With MACE-MPA-0+D3(BJ) (machine-learned potential), we obtain for Al6In2Te2Se3S3 [#156] an average volume per atom of 26.4 Å³ per atom.
Calculations on Sc3AlN4 [P21/m] with PBEsol yield an average volume per atom of 10.5 Å³ per atom.
Calculations on YGe3 [#63] with r2SCAN yield an average volume per atom of 20.7 Å³ per atom.
With LDA, we obtain for Rb2PdBiAs [#38] an average volume per atom of 31.6 Å³ per atom.
With PBEsol, we obtain for Mg3Zn2CdTe6 [#8] an average volume per atom of 31.6 Å³ per atom.
Calculations on GaAlN2 [#31] with LDA yield an average volume per atom of 10.9 Å³ per atom.
Experimentally, LiNbO3 (R3c) has a volume of 10.55 Å³/atom (diffraction). Calculations on trigonal LiNbO3 with PBE yield an average volume per atom of 11.0 Å³ per atom.
Calculations on FeCuCo2Mn2Ni2 [#99] with r2SCAN yield an average volume per atom of 11.6 Å³ per atom.
Experiment gives LiGaO2 (Pna21) a volume of 10.75 Å³/atom (diffraction). Calculations on LiGaO2 [#33] with LDA yield an average volume per atom of 10.5 Å³ per atom.
When PtAs2 (Pa-3) is measured, the volume is 17.70 Å³/atom (diffraction). With MACE-MPA-0 (machine-learned potential), we obtain for PtAs2 [#164] (remark: doubtful: it relaxed to a cell whose proportions differ from the given one's by over 8%) an average volume per atom of 19.5 Å³ per atom.
Calculations on Mg2La12InPb [#1] with PET-OMat-S (machine-learned potential) yield an average volume per atom of 34.1 Å³ per atom.
With EAM (force field), we obtain for FeCo2Pt3 [P4/mmm] an average volume per atom of 12.9 Å³ per atom.